Calculated properties

r2SCAN+rVV10 gives Bi2Ba3O in Cmcm, orthorhombic a shear modulus of 18.7 GPa, a modulus of elasticity of 47.3 GPa, a Poisson's ratio of 0.26, a mass density of 6.67 g/cm^3, a bulk modulus under hydrostatic loading of 32.0 GPa and an A_U of 0.52.
r2SCAN gives InPd3 in Pmmn, orthorhombic an E_form of -0.49 eV atom⁻¹. As measured, InPd3 (I4/mmm) has a formation enthalpy of -212.6 kJ/mol, or -0.5509 eV/atom (powder, 320 K, liquid-tin solution calorimetry).